Computed values

Compound	Space group	Case	Functional	Result	experiment
Na3As-type trisodium antimonide	-	uniaxially strained by +3% along [1-100]	PBEsol	a-axis length 5.410 Å; unit-cell parameter c 9.422 Å; crystallographic density D$_x$ 2.709 g/cm³; nearest-neighbor distance averaged over all atoms 3.104 Å; shortest bond length from Sb to its first coordination sphere 3.076 Å; largest Sb–ligand distance in the first coordination shell 3.586 Å	unstrained Na3Sb (P63/mmc): a = 5.366 Å; unstrained Na3Sb (hexagonal, P63/mmc): density 2.67 g/cm³ (calculated from crystal structure)
Co$_3$Cu$_2$	No. 164	uniaxially strained by +2.4% along [0001]	PBEsol	a-axis length 2.459 Å; unit-cell parameter c 20.76 Å; crystallographic density D$_x$ 9.283 g/cm³; nearest-neighbor distance averaged over all atoms 2.444 Å; shortest bond length from Co to its first coordination sphere 2.427 Å; largest Co–ligand distance in the first coordination shell 2.566 Å	-
CoPt$_2$NiSi$_4$	No. 6	+0.5% equibiaxial strain in (001)	PBE	a-axis length 5.400 Å; b-axis length 3.445 Å; unit-cell parameter c 5.880 Å; crystallographic density D$_x$ 9.414 g/cm³; nearest-neighbor distance averaged over all atoms 2.328 Å; shortest bond length from Co to its first coordination sphere 2.286 Å	-
Cd$_3$Zn$_5$S$_5$Se$_3$	No. 8	uniaxially strained by +1.6% along [010]	PBE	a-axis length 27.38 Å; b-axis length 4.087 Å; unit-cell parameter c 6.997 Å; crystallographic density D$_x$ 4.649 g/cm³; nearest-neighbor distance averaged over all atoms 2.432 Å; shortest bond length from Cd to its first coordination sphere 2.546 Å	-
B27-titanium monoboride	-	-1.6% equibiaxial strain in (001)	PBEsol	a-axis length 5.964 Å; b-axis length 2.986 Å; unit-cell parameter c 4.559 Å; crystallographic density D$_x$ 4.801 g/cm³; nearest-neighbor distance averaged over all atoms 2.041 Å; shortest bond length from Ti to its first coordination sphere 2.302 Å	TiB (Pnma): a = 6.14, c = 4.57 Å (polycrystal, Debye-Scherrer X-ray powder diffraction, on the paper's own axes); unstrained TiB (Pnma): density 4.52 g/cm³
HfVSe4	Cmmm	+1% uniaxial strain along [100]	PBEsol	a-axis length 8.734 Å; b-axis length 8.786 Å; unit-cell parameter c 3.577 Å; crystallographic density D$_x$ 6.598 g/cm³; nearest-neighbor distance averaged over all atoms 2.498 Å; shortest bond length from Hf to its first coordination sphere 2.578 Å	-
Pd$_3$Zn$_3$SnGe	No. 6	+1.2% equibiaxial strain in (001)	PBEsol	a-axis length 4.778 Å; b-axis length 4.523 Å; unit-cell parameter c 5.693 Å; crystallographic density D$_x$ 9.541 g/cm³; nearest-neighbor distance averaged over all atoms 2.662 Å; shortest bond length from Ge to its first coordination sphere 2.670 Å	-
MgZn3O4	Cm	-	PBEsol	a-axis length 11.79 Å; b-axis length 3.250 Å; unit-cell parameter c 5.601 Å; crystallographic density D$_x$ 5.003 g/cm³; nearest-neighbor distance averaged over all atoms 1.967 Å; ∠(a, c) of the conventional cell 118.4 deg	-
HfTi$_3$AlN$_3$	No. 187	uniaxially strained by +1% along [11-20]	PBEsol	a-axis length 3.033 Å; unit-cell parameter c 23.48 Å; crystallographic density D$_x$ 6.905 g/cm³; nearest-neighbor distance averaged over all atoms 2.194 Å; shortest bond length from Hf to its first coordination sphere 2.188 Å; largest Hf–ligand distance in the first coordination shell 2.217 Å	-
RhPt	No. 123	+1.6% equibiaxial strain in (110)	PBEsol	a-axis length 2.721 Å; unit-cell parameter c 3.904 Å; crystallographic density D$_x$ 17.13 g/cm³; nearest-neighbor distance averaged over all atoms 2.718 Å; shortest bond length from Rh to its first coordination sphere 2.718 Å; largest Rh–ligand distance in the first coordination shell 2.763 Å	-
ZrSi$_2$O$_6$	No. 21	at 2 GPa	PBEsol	a-axis length 5.157 Å; b-axis length 9.829 Å; unit-cell parameter c 5.983 Å; crystallographic density D$_x$ 2.666 g/cm³; nearest-neighbor distance averaged over all atoms 1.653 Å; shortest bond length from Zr to its first coordination sphere 1.940 Å	-
GaSe (gallium(II) selenide)	-	freestanding sheet	PBEsol	a-axis length 3.739 Å; nearest-neighbor distance averaged over all atoms 2.445 Å; geometric thickness (center to center of the outermost atoms) 4.785 Å	-
BaAg$_2$TiSe$_4$	No. 23	-3% equibiaxial strain in (010)	PBEsol	a-axis length 6.416 Å; b-axis length 7.790 Å; unit-cell parameter c 8.135 Å; crystallographic density D$_x$ 5.856 g/cm³; nearest-neighbor distance averaged over all atoms 2.539 Å; shortest bond length from Se to its first coordination sphere 2.395 Å	-
SnGeO$_4$	No. 150	at 0.5 GPa	r²SCAN	a-axis length 5.327 Å; unit-cell parameter c 9.856 Å; crystallographic density D$_x$ 3.501 g/cm³; nearest-neighbor distance averaged over all atoms 1.814 Å	-
ErPrCo6	R3m	-	PBE	a-axis length 4.983 Å; unit-cell parameter c 49.69 Å	-
TiGeSi	No. 3	at 12 GPa	PBE	a-axis length 4.791 Å; b-axis length 8.196 Å; unit-cell parameter c 4.894 Å; crystallographic density D$_x$ 5.887 g/cm³; nearest-neighbor distance averaged over all atoms 2.536 Å; shortest bond length from Si to its first coordination sphere 2.528 Å	-
TaNb$_7$N$_8$	No. 25	uniaxially strained by +4.5% along [010]	r²SCAN	a-axis length 2.944 Å; b-axis length 5.843 Å; unit-cell parameter c 10.20 Å; crystallographic density D$_x$ 8.929 g/cm³; nearest-neighbor distance averaged over all atoms 2.236 Å; shortest bond length from Ta to its first coordination sphere 2.224 Å	-
Mo$_4$SSe$_7$	No. 6	uniaxially strained by -1% along [100]	r2SCAN+D3(BJ)	a-axis length 5.630 Å; b-axis length 3.292 Å; unit-cell parameter c 12.97 Å; crystallographic density D$_x$ 6.691 g/cm³; nearest-neighbor distance averaged over all atoms 2.487 Å; shortest bond length from Mo to its first coordination sphere 2.396 Å	-
TiSn$_2$Se$_6$	No. 148	-0.5% equibiaxial strain in (0001)	PBE+D3(BJ)	a-axis length 6.543 Å; unit-cell parameter c 17.34 Å; crystallographic density D$_x$ 5.881 g/cm³; nearest-neighbor distance averaged over all atoms 2.614 Å; shortest bond length from Sn to its first coordination sphere 2.722 Å; largest Sn–ligand distance in the first coordination shell 2.723 Å	-
HfZrO$_4$ (hafnium zirconate)	No. 166	at 1.5 GPa	r²SCAN	a-axis length 3.573 Å; unit-cell parameter c 17.50 Å; crystallographic density D$_x$ 8.589 g/cm³; nearest-neighbor distance averaged over all atoms 2.179 Å; shortest bond length from O to its first coordination sphere 2.171 Å; largest O–ligand distance in the first coordination shell 2.204 Å	-
Sc$_2$GeSiO$_7$	No. 8	-	r²SCAN	a-axis length 6.536 Å; b-axis length 8.624 Å; unit-cell parameter c 4.816 Å; crystallographic density D$_x$ 3.794 g/cm³; nearest-neighbor distance averaged over all atoms 1.749 Å; ∠(a, c) of the conventional cell 102.6 deg	-
HfWTi2Si4	Pm	+3% biaxial strain in the (001) plane	PBEsol	a-axis length 5.143 Å; b-axis length 3.794 Å; unit-cell parameter c 6.283 Å; crystallographic density D$_x$ 7.726 g/cm³; nearest-neighbor distance averaged over all atoms 2.527 Å; shortest bond length from Hf to its first coordination sphere 2.662 Å	-
GeSi$_5$N$_8$	No. 82	at 4 GPa	PBEsol	a-axis length 6.467 Å; unit-cell parameter c 6.515 Å; crystallographic density D$_x$ 3.962 g/cm³; nearest-neighbor distance averaged over all atoms 1.742 Å; shortest bond length from Ge to its first coordination sphere 1.825 Å; largest Ge–ligand distance in the first coordination shell 1.825 Å	-
WMoSe$_2$Te$_2$	No. 187	-	rev-vdW-DF2	a-axis length 3.412 Å; unit-cell parameter c 13.61 Å; crystallographic density D$_x$ 8.382 g/cm³; nearest-neighbor distance averaged over all atoms 2.640 Å; shortest bond length from Te to its first coordination sphere 2.711 Å; largest Te–ligand distance in the first coordination shell 2.711 Å	-
Ag$_4$MnAuO$_5$	No. 63	-	PBE+U	a-axis length 10.62 Å; b-axis length 5.905 Å; unit-cell parameter c 10.41 Å	-
ScGe$_2$SbTe$_5$	No. 156	-	rev-vdW-DF2	a-axis length 4.214 Å; unit-cell parameter c 17.06 Å; crystallographic density D$_x$ 6.011 g/cm³; nearest-neighbor distance averaged over all atoms 2.931 Å; shortest bond length from Sb to its first coordination sphere 2.974 Å; largest Sb–ligand distance in the first coordination shell 3.261 Å	-
ErCo9Cd2	R-3m	-	PBE	a-axis length 4.913 Å; unit-cell parameter c 23.64 Å	-
Cd$_2$STe	No. 156	-	PBEsol	a-axis length 4.351 Å; unit-cell parameter c 7.147 Å; crystallographic density D$_x$ 5.448 g/cm³; nearest-neighbor distance averaged over all atoms 2.600 Å	-
TiPt2PdSi4	Pm	-3% biaxial strain in the (001) plane	r²SCAN	a-axis length 5.388 Å; b-axis length 3.417 Å; unit-cell parameter c 6.409 Å; crystallographic density D$_x$ 9.244 g/cm³; nearest-neighbor distance averaged over all atoms 2.445 Å; shortest bond length from Si to its first coordination sphere 2.410 Å	-
Y6ScInN8	C2/m	-2.4% uniaxial strain along [001]	LDA	a-axis length 22.01 Å; b-axis length 3.388 Å; unit-cell parameter c 5.703 Å; crystallographic density D$_x$ 6.315 g/cm³; nearest-neighbor distance averaged over all atoms 2.333 Å; shortest bond length from N to its first coordination sphere 2.263 Å	-
CoPdNiSi6	P3m1	-	r²SCAN	a-axis length 3.826 Å; unit-cell parameter c 9.701 Å; crystallographic density D$_x$ 5.301 g/cm³; nearest-neighbor distance averaged over all atoms 2.308 Å	-
Ti2Fe4O9	Cc	-	PBE+U	a-axis length 9.784 Å; b-axis length 5.140 Å; unit-cell parameter c 12.86 Å; ∠(a, c) of the conventional cell 93.90 deg	-